compound; symmetry; method; result; experiment
β-brass (CuZn); Pm-3m; RPBE; "G_iso 30.4 GPa; isotropic modulus of elasticity E 83.0 GPa; Poisson's ratio (polycrystalline average) 0.364; second-order elastic constant C11 108 GPa; second-order elastic constant C12 98.3 GPa; second-order elastic constant C13 98.3 GPa"; "shear modulus = 36.9 GPa (298 K, Hill average of single-crystal elastic constants, ultrasonic), Poisson's ratio = 0.356 (298 K, adiabatic, Hill average of single-crystal elastic constants, ultrasonic), C11 = 129.1 GPa (bcc, single crystal, ordered), C12 = 109.6 GPa (0 K, ultrasonic pulse-echo down to 4.2 K); CuZn (bcc): Young's modulus = 98.067 GPa (polycrystal)"
CrAs; Pnma, No. 62; PBE+D3; "G_iso 79.2 GPa; isotropic modulus of elasticity E 189 GPa; Poisson's ratio (polycrystalline average) 0.195; second-order elastic constant C11 203 GPa; second-order elastic constant C12 77.5 GPa; second-order elastic constant C13 67.5 GPa"; -
Ca2CuO3; Immm, No. 71; MS2; "G_iso 69.5 GPa; isotropic modulus of elasticity E 175 GPa; Poisson's ratio (polycrystalline average) 0.260; second-order elastic constant C11 187 GPa; second-order elastic constant C12 36.2 GPa; second-order elastic constant C13 48.7 GPa"; -
YAl2; Fd-3m, No. 227; vdW-DF2; "G_iso 54.2 GPa; isotropic modulus of elasticity E 131 GPa; Poisson's ratio (polycrystalline average) 0.211; second-order elastic constant C11 159 GPa; second-order elastic constant C12 33.7 GPa; second-order elastic constant C13 33.7 GPa"; C11 = 171 GPa
CuSiO3·H2O; R-3; BLYP; "G_iso 37.8 GPa; isotropic modulus of elasticity E 98.7 GPa; Poisson's ratio (polycrystalline average) 0.305; second-order elastic constant C11 134 GPa; second-order elastic constant C12 60.9 GPa; second-order elastic constant C13 54.9 GPa"; -
cubic ZrC; -; rVV10; "G_iso 157 GPa; isotropic modulus of elasticity E 380 GPa; Poisson's ratio (polycrystalline average) 0.207; second-order elastic constant C11 445 GPa; second-order elastic constant C12 102 GPa; second-order elastic constant C13 102 GPa"; shear modulus = 162 GPa (298 K), Young's modulus = 402 GPa (nanoindentation), Poisson's ratio = 0.19 (298 K), C11 = 470 GPa (rock salt (B1)), C12 = 98.7 GPa (single crystal, 298 K, carbon-deficient, ZrC0.89 to ZrC0.94)
CaB6; Pm-3m, No. 221; rVV10; "G_iso 85.6 GPa; isotropic modulus of elasticity E 216 GPa; Poisson's ratio (polycrystalline average) 0.262; second-order elastic constant C11 434 GPa; second-order elastic constant C12 10.0 GPa; second-order elastic constant C13 10.0 GPa"; Young's modulus = 451 GPa (CaB6 type)
ZrNiSn half-Heusler; -; HSEsol; "G_iso 87.7 GPa; isotropic modulus of elasticity E 219 GPa; Poisson's ratio (polycrystalline average) 0.246; second-order elastic constant C11 277 GPa; second-order elastic constant C12 76.5 GPa; second-order elastic constant C13 76.5 GPa"; shear modulus = 75.1 GPa (half-Heusler, isotropic polycrystal, printed as c44, RUS), Young's modulus = 214 GPa (half-Heusler, polycrystal, PECS sintered, RUS), Poisson's ratio = 0.262 (half-Heusler, polycrystal, PECS sintered)
CsCl-type LaAg; Pm-3m; r²SCAN+D3; "G_iso 18.3 GPa; isotropic modulus of elasticity E 49.7 GPa; Poisson's ratio (polycrystalline average) 0.357; second-order elastic constant C11 74.1 GPa; second-order elastic constant C12 49.6 GPa; second-order elastic constant C13 49.6 GPa"; C11 = 60.3 GPa (270 K, elastic constant measurement), C12 = 43.2 GPa (270 K, elastic constant measurement)
triclinic CuWO4; P-1, No. 2; r²SCAN0; "G_iso 62.5 GPa; isotropic modulus of elasticity E 162 GPa; Poisson's ratio (polycrystalline average) 0.294; second-order elastic constant C11 216 GPa; second-order elastic constant C12 118 GPa; second-order elastic constant C13 116 GPa"; -
KCN; Pmmn, No. 59; optB86b-vdW; "G_iso 6.02 GPa; isotropic modulus of elasticity E 16.3 GPa; Poisson's ratio (polycrystalline average) 0.351"; -
Yb2Ti2O7; Fd-3m; r²SCAN+rVV10; "G_iso 113 GPa; isotropic modulus of elasticity E 286 GPa; Poisson's ratio (polycrystalline average) 0.271; second-order elastic constant C11 372 GPa; second-order elastic constant C12 126 GPa; second-order elastic constant C13 126 GPa"; -